| Compound | Space group | Case | Functional | V/N [Å^3/atom] | observed |
|---|---|---|---|---|---|
| Ti$_2$NiAg | P4mm, no. 99 | - | r2SCAN | 15 | - |
| Hf$_2$TiSnC$_4$ | P3m1, no. 156 | - | vdW-DF-cx | 15 | - |
| LaNi$_3$Cu$_2$ | P6/mmm, no. 191 | - | SG4 | 14 | - |
| MoP (molybdenum phosphide) | P-6m2, no. 187 | +1% biaxial strain in the (0001) plane | PBEsol | 14 | unstrained MoP (P-6m2): volume 14.35 Å³/atom (diffraction) |
| NbRh2Al3 | P4/mmm | +1% biaxial strain in the (001) plane | HSE06 | 14 | - |
| MgZr2Rh | P4mm | at 6 GPa | MS0 | 19 | - |
| Sr$_2$MoWO$_6$ | P-1, no. 2 | - | r2SCAN | 13 | - |
| rhombohedral BaTiO3 | R3m | +0.5% uniaxial strain along [11-20] | PET-OMat-S (machine-learned potential) | 14 | unstrained BaTiO3 (R3m): volume 12.84 Å³/atom (diffraction) |
| KTaF$_6$ (potassium hexafluorotantalate) | Fm-3m, no. 225 | - | PET-MAD-S 1.6 (machine-learned potential) | 23 | - |
| YNiAuZn | R3m | +0.75% biaxial strain in the (0001) plane | SevenNet-l3i5 (machine-learned potential) | 19 | - |
| Ca$_2$ZnAl | Cmcm, no. 63 | - | PET-OMAD-S (machine-learned potential) | 24 | - |
| Sn$_4$Te$_4$SeS | P2/m, no. 10 | - | LDA | 28 | - |
| cubic BaZrO3 | Pm-3m | - | PBEsol | 15 | volume 14.73 Å³/atom (diffraction) |
| ZrCu$_2$ | Cmcm, no. 63 | - | PBEsol | 15 | - |
| In$_3$P$_2$As | P-3m1, no. 164 | -1% uniaxial strain along [0001] | PET-MAD-S 1.6 (machine-learned potential) | 21 | - |
| GaAl$_2$N$_3$ | P4/nmm, no. 129 | - | r2SCAN | 9 | - |
| HfAuIn | F-43m, no. 216 | +1% biaxial strain in the (001) plane | MS0 | 22 | - |
| Ta$_2$C (tantalum hemicarbide) | P-31m, no. 162 | - | SG4 | 14 | Ta2C (P-3m1): volume 13.77 Å³/atom (293 K, diffraction) |
| KAgF$_6$ | R-3m, no. 166 | at 1.5 GPa | PET-OMat-S (machine-learned potential) | 15 | - |
| Y$_2$TiNbGe$_2$ | P-4m2, no. 115 | - | PBEsol | 20 | - |
| InGa$_6$P$_7$ | Imm2, no. 44 | - | HSE06 | 21 | - |
| NaHSe (sodium hydrogen selenide) | I4mm, no. 107 | - | vdW-DF2 | 23 | - |
| Cr$_2$RhAu$_5$ | I4/mmm, no. 139 | - | PET-OMat-S (machine-learned potential) | 17 | - |
| Ca$_2$N$_2$F | C2/c, no. 15 | - | vdW-DF3-opt2 | 15 | - |
| Ca$_2$Mg$_3$InZn$_6$ | I4mm, no. 107 | - | PET-OMAD-S (machine-learned potential) | 19 | - |
| BaAl3Si | I4mm | - | PET-MAD-S 1.6 (machine-learned potential) | 22 | - |
| CdHgZn$_2$Te$_4$ | I-4, no. 82 | - | PET-OMAD-S (machine-learned potential) | 31 | - |
| W$_2$TiSi$_2$C$_5$ | R3m, no. 160 | +2% uniaxial strain along [0001] | r2SCAN | 12 | - |
| Ta$_2$VCo$_2$Mo | C2/m, no. 12 | - | r2SCAN | 14 | - |
| ordered In$_{0.75}$Ga$_{0.25}$N | P-43m, no. 215 | - | HISS | 14 | - |
| Hf$_3$P$_4$ | I-43d, no. 220 | - | PBEsol | 17 | - |
| GeS$_2$ (germanium disulfide) | Fdd2, no. 43 | +1.6% uniaxial strain along [010] | r2SCAN | 28 | unstrained GeS2 (Fdd2): volume 24.82 Å³/atom (diffraction) |